Calculated properties

According to LAK, marcasite-type RuSb2 [Pnnm] has a ΔEf of -0.25 eV/atom. In experiments on RuSb2 (Pnnm), the formation enthalpy is -50.4 kJ/mol (give or take 0.016, by direct synthesis calorimetry). According to rev-vdW-DF2, calcite-type BO3V has a lattice constant a of 4.623 angstrom and a length of lattice vector c of 14.476 angstrom. When it is measured, a = 4.573, c = 14.32 Å (diffraction). According to optB86b-vdW, CeOs4P12 [Im-3] has a V/N of 15.7 A^3/atom. At the B3LYP level, CeRu2Si2 [#139] shows a ΔEf of -0.99 eV/atom. According to AM05, Cu2MnIn [Fm-3m] has a Mn spin moment of 3.51 μ_B. According to r²SCAN0, cubic perovskite F3KNi has an incompressibility of 93 GPa. Measurements on it find a bulk modulus of 85.1 GPa (adiabatic). According to r²SCANh, GdH2NO5 [#4] has a calculated minimum direct energy gap of 5.27 eV. At the HSEsol level, YGa [Cmcm] shows a lattice constant a of 4.306 angstrom, a lattice constant b of 10.764 angstrom and a length of lattice vector c of 4.043 angstrom. Measurements on it find a = 4.302, b = 10.86, c = 4.073 Å (on the paper's own axes). According to HSE06+D3, C40 NbSi2 [#180] has a ΔEf of -0.77 eV/atom. Experiment gives it a formation enthalpy of -138 kJ/mol (298 K). According to r²SCAN+D3, olivine S4Tm2Zn has a lattice constant a of 13.236 angstrom, a lattice constant b of 7.710 angstrom and a length of lattice vector c of 6.231 angstrom. Experimentally, it has a = 13.308, b = 7.769, c = 6.285 Å (diffraction, on the paper's own axes). At the GGA-PBE level, MgFe2O4 [Imma] shows a ΔEf of -1.70 eV/atom. When MgFe2O4 (magnesioferrite, cubic, Fd-3m) is measured, the formation enthalpy is -1430 kJ/mol (298 K). According to CAM-B3LYP, Cs5P5Se12 [#81] (geometry from r2SCAN plus rVV10 nonlocal correlation) has a calculated energy band gap of 4.79 eV. Experiment gives it an optical gap of 2.17 eV (approximate, absorption edge). At the B3LYP level, chalcopyrite AgInS2 [I-42d] shows a calculated minimum direct energy gap of 1.69 eV. In the lab, AgInS2 (I-42d) shows a band gap of 1.9 eV (chalcopyrite, 298 K, low-temperature form). According to DD-RSH-CAM with spin-orbit coupling, zinc blende AsGa [#216] (r2SCAN-optimized structure) has a calculated energy band gap of 1.42 eV. Measurements on it find a band gap of 1.43 eV (sphalerite, at Γ). At the HSE06+D3 level, perovskite ErFeO3 (remark: 4f levels left out) shows a calculated minimum direct energy gap of 3.64 eV. As measured, ErFeO3 (Pnma) has a band gap of 2.1 eV (nanostructure). According to r²SCAN, at 300 K with vibrations, spinel N4Sn3 [#227] has a V/N of 13.3 A^3/atom.